First-principles data

Compound & Symmetry & Case & Theory & Remark & Volume [Å³/atom] & experiment \\
\hline
hexagonal Sc3Co2Ag3 & P-62m, hexagonal & - & MS-PBEl & - & 17.2 & - \\
tetragonal Pb3Cd2S5 & I4/mmm, tetragonal & -1.5% biaxial strain in the (100) plane & DFT (PBEsol) & - & 23.1 & - \\
monoclinic Hg5ZnS4TeSe & Pm, monoclinic & - & DFT (PBEsol) & - & 26.3 & - \\
Sc6MnGeN & F-43m & - & DFT (PBEsol) & - & 18.3 & - \\
tetragonal ZrTaSi & I4/mmm, tetragonal & - & r2SCAN meta-GGA & - & 18.2 & - \\
hexagonal CrCoGe & P-62m, hexagonal & - & r2SCAN meta-GGA & doubtful: it relaxed to a cell whose proportions differ from the given one's by over 8% & 13.0 & CrCoGe (P63/mmc): volume 12.43 Å³/atom (300 K, diffraction) \\
tetragonal CaP2S4 & I4/m, tetragonal & - & r2SCAN meta-GGA & - & 24.1 & - \\
tetragonal Hf2Ge & I4/mcm, tetragonal & -3% uniaxial strain along [110] & r2SCAN+D3(BJ)+SOC & - & 18.6 & - \\